r2SCAN's bands fitted to HSE06's (with spin-orbit coupling) predicts that rhombohedral Bi1 Na1 Se1 Te1 [R3m] (temperature: 900, bands: hse06, carriers: holes, doping: 19) has a HSE06+SOC band gap of the bands used of 0.91 eV. Ziman's formula (on r2SCAN's electron-phonon coupling, with PBEsol's spin-orbit correction) gives Mg2TaN2 [P63/mmc] (spin-orbit: if heavy) a temperature coefficient of the phonon-limited resistivity at 300 K (r2SCAN, with any spin-orbit correction) of 0.434 % per K. Boltzmann equation in r2SCAN+U gives hexagonal F3 Mo1 [P6₃22] (temperature: 300) (remark: without scattering by spins) a Tr(κph)/3 at 300 K from the phonon Boltzmann equation at the r2SCAN+U level of 7.75 W m⁻¹ K⁻¹, a lattice thermal conductivity along the least conductive direction at 300 K (r2SCAN+U) of 5.72 W m⁻¹ K⁻¹ and a lattice thermal conductivity anisotropy κ_max/κ_min at 300 K (r2SCAN+U) of 2.1. HSE06, intrinsic part, bands filled at 300 K gives rhombohedral Bi4 Li2 Pb1 Sb2 Sn1 [R3m] an intrinsic spin Hall conductivity calculated with HSE06 of 316 ħ/e S/cm and a σSH (HSE06, spin ∥ spin current) of 224 ħ/e S/cm. r2SCAN gives the (0 0 1) facet of orthorhombic Ga4 N6 Zn3 [Pnnm] a γ_surf of 1.46 J/m². r2SCAN predicts that BaZnF4 [Cmc21] has a total magnetic moment per atom of 0.00 Bohr magnetons per atom. r2SCAN+U predicts that monoclinic La2 Mo1 O6 Sr1 [P2₁/c] has a total magnetic moment per atom of 0.00 Bohr magnetons per atom. r2SCAN gives Li3MgHf8Zr4N16 [I4/mmm] a total magnetic moment per atom of 0.00 Bohr magnetons per atom. PBEsol, with HSE06's band energies predicts that tetragonal Be1 Cd2 Hg1 Te4 [I4̄2m] has a weighted hole mobility μ(m*_DOS/me)^(3/2) of 43 cm2/V·s and an ab-plane hole mobility μh for tetragonal, trigonal or hexagonal symmetry of 110 cm2/V·s. r2SCAN predicts that monoclinic B6 C6 Li1 Mg1 Na2 [Cm] has a spread of SC gap Δ(k) over the FS, r2SCAN of 181 %, a clean-limit coherence length (r2SCAN) of 9 nm, a clean-limit London penetration depth (r2SCAN) of 86 nm, a r2SCAN-calculated λ × mean-squared phonon energy of 5410 meV² and an α²F-weighted log-average phonon energy from r2SCAN of 59.0 meV. Boltzmann equation in r2SCAN predicts that monoclinic N4 O1 Si3 Zn1 [Cc] (temperature: 300, grain: 20) has a r2SCAN BTE lattice thermal conductivity at 300 K, averaged over x, y and z of 18.97 W m⁻¹ K⁻¹, a r2SCAN BTE phonon thermal conductivity κph in the direction of poorest heat conduction at 300 K of 16.14 W m⁻¹ K⁻¹, a ratio of largest to smallest principal lattice thermal conductivity at 300 K from the phonon Boltzmann equation at the r²SCAN level of 1.46, a ⟨Γ/ω⟩ (phonon BTE, r2SCAN, 300 K) of 1.32 %, a wave-like tunneling fraction of the lattice thermal conductivity at 300 K from the Boltzmann transport equation with r2SCAN of 1.13 % and an isotropically averaged lattice contribution to the thermal conductivity for a crystallite size of 20 nm at 300 K (DFT, r2SCAN) of 5.3 W m⁻¹ K⁻¹. Boltzmann transport at a constant relaxation time (r2SCAN's bands fitted to HSE06's, with spin-orbit coupling) gives Ca2NiO4 [Pbam] (temperature: 600, bands: hse06, doping: 21) a thermopower at 600 K for electron doping of 10²¹ cm⁻³ within the constant scattering time approximation of -182 μV/K, an inertial (conductivity) effective mass at 10²¹ electrons/cm³ and 600 K of 2.40 m₀, a Nv*K* at 600 K for an electron density of 10²¹ cm⁻³ of 2.2, a (S²σ)_max for electron doping (CRTA, τ = 10 fs, T = 600 K) of 38.8 μW/(cm K²), an n-type PF_max (best axis, 600 K, τ = 10 fs) of 82.3 μW/(cm K²) and an n-type power factor anisotropy at 600 K (best-axis peak over worst-axis value at the same doping) of 24.1. r2SCAN gives trigonal Ga6 N5 O1 [P3m1] a bulk elastic modulus of 173 GPa. r2SCAN+U gives rhombohedral Li1 O6 V1 W1 Y1 [R3] a largest atomic magnetic moment of 2.00 μ_B, a μ_0M_s of 0.00 T and an energy of the lowest non-ferromagnetic order relative to the ferromagnetic state of -7 meV per magnetic atom. r2SCAN+rVV10 gives the (001) surface of RhH3 [C2/m] a γ_surf of 0.45 J/m². r2SCAN gives orthorhombic Be6 Na8 Si41 [Pmm2] a total magnetic moment per atom of 0.00 Bohr magnetons per atom. r2SCAN gives trigonal Cu1 La1 Se2 [P3m1] a cell volume per atom of 25.6 A^3/atom. Experimentally, Cu1 La1 Se2 (P21/c) has a volume of 23.06 Å³/atom (diffraction). r2SCAN predicts that the (10-10) surface of Au2In3 [P63/mmc] has a γ_surf of 0.71 J/m². r2SCAN+rVV10 predicts that the (1 0 0) facet of orthorhombic Au3 Cs2 [Immm] has a γ_surf of 0.35 J/m². Boltzmann equation in PET-MAD, on a structure that the potential relaxed and DFT didn't gives trigonal Be2 Mg1 O8 V2 [P3̄] (temperature: 300) a Tr(κL)/3 at 300 K (BTE, ML interatomic potential) of 13.24 W m⁻¹ K⁻¹, a largest principal value of the lattice thermal conductivity tensor at 300 K (machine learning interatomic potential, phonon BTE) of 14.73 W m⁻¹ K⁻¹, a κL along the lowest-κ direction at 300 K (MLIP, BTE) of 10.26 W m⁻¹ K⁻¹, a MLIP-based Boltzmann-transport lattice thermal conductivity anisotropy (highest/lowest direction) at 300 K of 1.44, an orientation-averaged phonon thermal conductivity at 300 K excluding phonon-isotope scattering (BTE with MLIP force constants) of 13.29 W m⁻¹ K⁻¹ and an average phonon linewidth as a percentage of frequency at 300 K from a BTE calculation with a machine learning potential (MLP) of 1.22 %. r2SCAN predicts that hexagonal Ca5 O13 V3 [P6₃/m] has a total magnetic moment per atom of 0.00 Bohr magnetons per atom. r2SCAN predicts that orthorhombic Al4 Ge6 La4 O13 Si12 [Immm] has a volumetric mass density of 4.47 g/cc, a ΔE vs. competing phases of 68 meV/atom and a cohesive energy per atom of 5.66 eV atom⁻¹. HSE06 gives orthorhombic Ca1 O6 Pb1 Zr2 [Pmc2₁] (temperature: 300) a phonon thermal conductivity in the direction of highest conductivity at 300 K from HSE06 Boltzmann transport calculations of 1.69 W m⁻¹ K⁻¹, a mean phonon thermal conductivity κph at 300 K for isotopically pure material (Boltzmann transport, HSE06) of 1.57 W m⁻¹ K⁻¹, a fractional four-phonon scattering rate Γ4/Γ_tot of heat-carrying phonons at 300 K from the HSE06 Boltzmann transport equation (BTE) of 13.4 %, a phonon MFP at 50% of cumulative κL at 300 K from the HSE06 Boltzmann transport equation of 4.2 nm, a lattice thermal conductivity along the a axis at 300 K from the Boltzmann transport equation with HSE06 of 1.39 W m⁻¹ K⁻¹ and a κL along b at 300 K (BTE, HSE06) of 1.60 W m⁻¹ K⁻¹. G0W0@r2SCAN (with r2SCAN's spin-orbit coupling added) gives wurtzite AlSb [P6₃mc] a theoretical direct bandgap Eg,dir (G0W0 with SOC) of 1.69 eV and a theoretical Eg,dir − Eg (G0W0+SOC) of 0.00 eV. r2SCAN predicts that rhombohedral Cd1 Ga2 Li4 [R3̄m] has a bulk elastic modulus of 41 GPa. HSE06 predicts that tetragonal As1 Ga1 Ge6 [I4̄2m] has a theoretical bandgap of 0.58 eV. r2SCAN+rVV10 predicts that the (1 3 1) facet of monoclinic Hf3 Nd1 S6 [C2/m] has a work function φ of 3.65 eV. HSE06 predicts that Re4PS8Br2 [P-1] has a theoretical bandgap of 1.92 eV. r2SCAN+rVV10 gives the (1 1 1) facet of tetragonal Be6 Sn1 Te8 [P4̄2m] (remark: may be polar) a γ_surf of 0.59 J/m². r2SCAN gives tetragonal Br1 Cl5 O3 Pd6 [I4̄m2] a heat of formation of -0.58 eV atom⁻¹. PBEsol predicts that Zn2AuInTe4 [I-42m] (temperature: 300) has a maximum directional κ_lat at T = 300 K from the phonon BTE with PBEsol force constants of 1.91 W m⁻¹ K⁻¹, an orientation-averaged κph at 300 K with all elements monoisotopic, from PBEsol Boltzmann transport of 1.81 W m⁻¹ K⁻¹, a relative contribution of four-phonon processes to the scattering of heat-carrying modes at 300 K, from the Boltzmann transport equation with the PBEsol functional of 23.1 %, a MFP above which phonons contribute half of κL at 300 K from the Boltzmann transport equation with PBEsol of 50.1 nm, a κL along a at 300 K (PBEsol, phonon BTE) of 1.91 W m⁻¹ K⁻¹ and a PBEsol phonon thermal conductivity in the b direction at 300 K from Boltzmann transport theory of 1.91 W m⁻¹ K⁻¹. linear response in r2SCAN gives rhombohedral C2 Sc1 Zr1 [R3̄m] (spin-orbit: if heavy) a λ of 0.45.